Calculations on Au2YP2 (space group I4/mmm, #139) with PBEsol yield a density of states N(E) averaged over approximately E_F ± 0.2 eV of 0.391 states/eV per atom.
Calculations on TaLaSn2O6 (space group Pmm2, #25) with HSE06 yield a calculated energy band gap of 1.88 eV.
Calculations on WSi2 (space group Fm-3m) with WC (remark: doubtful) yield a mean magnitude of the group velocity on the Fermi surface of 4.762 10⁵ m/s.
With PBEsol+U, we obtain for NiBi2SnO6 (space group R3) a net magnetic moment μ of 0.20 μB per atom.
With PBE, we obtain for Sn6Co6Lu (space group P6/mmm, #191) an atomic volume of 16.4 Å³/atom.
With LDA, we obtain for Ni6PdCo (space group P4/mmm, #123) a density of states N(E) averaged over approximately E_F ± 0.2 eV of 1.423 states/eV per atom, a spin polarization P close to the Fermi level of -74.53 % and a maximum local spin moment of 1.733 μ_B.
Calculations on CdPb3S4 (space group R-3m, #166) (using the Pb3CdSe4 cell parameters) with PBE yield a calculated energy band gap of 0.75 eV.
Calculations on Li4Na2HgPb (space group P4/mmm) with PBEsol yield a formation energy per atom of -0.24 eV/atom.
Calculations on ordered Si0.5Sn0.5 (space group P6_3mc, #186) ((0001) biaxial strain, ε = +1%) with optB88-vdW yield an energy relative to the unstrained structure of 2.272 meV atom⁻¹ and a half-trace of the in-plane stress tensor (compression negative) of 1.150 GPa.
Calculations on a nanosheet of ordered W0.5Mo0.5S2 with vdW-DF-cx yield a calculated energy band gap of 1.68 eV.
Calculations on simple cubic Ge (space group Pm-3m) with SCAN yield an atomic volume of 19.2 Å³/atom. Experimentally, Ge (Fd-3m) has a volume of 22.64 Å³/atom (298 K, diffraction).
Calculations on rock salt scandium antimonide with PBE yield an atomic volume of 25.6 Å³/atom. Measurements on it find a volume of 25.05 Å³/atom (diffraction).
Calculations on SnSSe (space group Cm) (+1% uniaxial strain along [010]) with HSE06@PBE yield a calculated direct gap E_g,dir of 1.390 eV.
With PBE, we obtain for lithium orthoantimonate (space group P-43m, #215) (remark: doubtful) a direction-averaged hole mass m_h (harmonic mean) of 5.299 m₀.
Calculations on ordered InP0.75As0.25 (space group Amm2, #38) with PET-OMat-S+D3(BJ) (machine-learned potential) yield an atomic volume of 26.3 Å³/atom.
With PBEsol, we obtain for As3N5 (space group Imm2, #44) ((100) biaxial strain, ε = +2.4%) a direction-averaged hole mass m_h (harmonic mean) of 1.407 m₀, an energy relative to the unstrained structure of 5.167 meV atom⁻¹ and a half-trace of the in-plane stress tensor (compression negative) of 3.082 GPa.